Computed values

formula; symmetry; system; theory; remark; result; measured
Sr2Au3Ga4Bi; P-4m2; neutral Ga vacancy (site 2 of 3), 30-atom cell; DFT-r2SCAN; -; electronic DOS in a window of about ±0.4 eV centered on the Fermi energy 0.397 states/eV per atom; -
sodium silver oxide NaAgO; Cmme; Mg substitutional on Ag, on 1 of 8 sublattice sites; r²SCAN+rVV10; -; substitution energy -1.36 eV; -
intermetallic PtNiCu₂Al₆; Cm; -; PET-OMat-S (machine-learned potential); -; lowest zone-centre optic mode frequency (negative when imaginary) 102.5 cm-1; -
Fe3Si; P4/mmm; neutral Si vacancy, 32-atom cell, Fe-rich; PET-OMat-S (machine-learned potential); -; E_form 2.12 eV; -
lead hafnium tin oxide Pb₂HfSnO₆; R3; -; B1WC; -; "calculated max. energy gap near EF 4.028 eV; calculated energy separation between the highest filled and lowest empty states 4.028 eV"; -
ordered Sn₀.₅Ge₀.₅Bi₂Te₄; P2/m; isolated sheet, 1-layer-thick film; r²SCAN+rVV10; -; EA 4.21 eV; -
tungsten hemicarbide; P3̄1m; Ti substitutional on W, on 1 of 18 sublattice sites; r²SCAN+rVV10; -; electronic DOS in a window of about ±0.4 eV centered on the Fermi energy 0.492 states/eV per atom; -
K2NiF4-type SRO214; -; K substitutional on Sr, on 1 of 10 sublattice sites; HSEsol; -; electronic DOS in a window of about ±0.4 eV centered on the Fermi energy 0.341 states/eV per atom; -
lithium calcium ruthenium oxide LiCa₂RuO₆; P2₁/c; neutral Li-on-Ru antisite defect, supercell size: 40 atoms, reference: pure elements; DFT-PBEsol; -; E_form 6.49 eV; -
tetraberyllium boride; P4/nmm; neutral vacancy on the B sublattice, 40-atom cell, B-rich growth conditions; DFT-r2SCAN; -; E_form 2.38 eV; -
intermetallic MgNiSn₂; Cmmm; -; DFT-r2SCAN; -; "electronic DOS in a window of about ±0.2 eV centered on the Fermi energy 0.309 states/eV per atom; mean magnitude of the group velocity on the Fermi surface 7.508 10⁵ m/s"; -
Fr5HF4; I4/m; (001) surface, 6.1 Å film; DFT-HSE06; -; EA 0.60 eV; -
AsSeCl; C2/m; -; optB88-vdW; -; "calculated max. energy gap near EF 0.989 eV; calculated energy separation between the highest filled and lowest empty states 0.989 eV"; -
molybdenum mononitride; Pm3̄m; -; DFT (LDA); -; electronic DOS in a window of about ±0.4 eV centered on the Fermi energy 0.364 states/eV per atom; -
intermetallic Y₂Hf₂Ir₃; R3̄m; (101̄1) slab, 3.9 Å thick; DFT-r2SCAN; -; surface formation energy 1.84 J/m²; -
intermetallic BaCaSn; Pnma; (010) slab, 7.9 Å thick; DFT-HSE06; -; calculated band gap Eg 0.34 eV; -
TaNiGa; I4mm; -; DFT-PBEsol; -; lowest zone-centre optic mode frequency (negative when imaginary) 140.5 cm-1; -
cobalt nickel germanide CoNi₆Ge₄; P3m1; neutral interstitial Ge, supercell size: 33 atoms, reference: pure elements; DFT-PBEsol; -; E_form 0.19 eV; -
intermetallic La₂Pt₂Au; P4/mbm; (101) slab, 12.1 Å thick; DFT-r2SCAN; -; "average nearest-neighbour interatomic distance 2.860 Å; extent of the slab's atomic coordinates along the surface normal 11.34 Å; min. internuclear distance 2.640 Å"; -
MgTe; F-43m; Na substituting for Mg, 1 in 16; mBJ; -; "calculated max. energy gap near EF 3.277 eV; calculated energy separation between the highest filled and lowest empty states 0.000 eV"; undoped MgTe (F-43m): band gap = 3.6 eV
Pb8SSe3Te4; R-3m; neutral H interstitial, 32-atom cell, from the pure elements; PET-OMAD-S (machine-learned potential); -; E_form 0.66 eV; -
Zr2CrZn; P4/mmm; (110) surface, 11.5 Å film; DFT-HSE06; doubtful: it includes the strain energy of another functional's geometry; surface formation energy 0.54 J/m²; -
LaPdGa; P-62m; (10-10) surface, 6.2 Å film; r²SCAN+rVV10+SOC; doubtful: it includes the strain energy of another functional's geometry; surface formation energy 1.33 J/m²; -
rubidium plutonium chloride Rb₂PuCl₆; P3̄m1; (101̄0) slab, 12.5 Å thick; PBEsol+SOC; -; surface formation energy 0.09 J/m²; -
Sc₆SbAs₃S₂; P1̄; neutral N interstitial, supercell size: 36 atoms, reference: pure elements; DFT-HSE06; doubtful: it includes the strain energy of another functional's geometry; E_form 0.69 eV; -
intermetallic Hf₂ZrNi; Pnma; -; WC; -; electronic DOS in a window of about ±0.4 eV centered on the Fermi energy 1.052 states/eV per atom; -
chromium rhodium nitride Cr₂RhN; R3m; (112̄0) slab, 4.0 Å thick; r²SCAN+rVV10; -; electronic DOS in a window of about ±0.2 eV centered on the Fermi energy 1.259 states/eV per atom; -
ordered Cd₀.₂Hg₀.₆Zn₀.₂Te; R3m; Se substitutional on Te (site 4 of 5), on 1 of 20 sublattice sites; DFT-PBEsol; -; substitution energy -0.11 eV; -
intermetallic WIrRh₂; Amm2; neutral Ir-on-W antisite defect (site 2 of 2), supercell size: 32 atoms, reference: pure elements; r²SCAN+SOC; doubtful: it includes the strain energy of another functional's geometry; E_form 1.56 eV; -
zirconium indium nitride Zr₄InN; P2/m; neutral vacancy on the Zr sublattice (site 3 of 5), periodic cell with 24 atoms; DFT-r2SCAN; -; "mean outward displacement of first-shell atoms from the defect site -0.011 Å; maximum host-atom displacement 0.125 Å"; -
chalcopyrite zinc germanium dinitride; -; (110) slab, 4.8 Å thick; DFT-PBEsol; -; calculated minimum vertical band gap 1.416 eV; bulk ZnGeN2 (orthorhombic, Pna21): band gap = 3.3 eV
intermetallic LaYAgZn; F4̄3m; -; DFT (LDA); -; electronic DOS in a window of about ±0.4 eV centered on the Fermi energy 1.040 states/eV per atom; -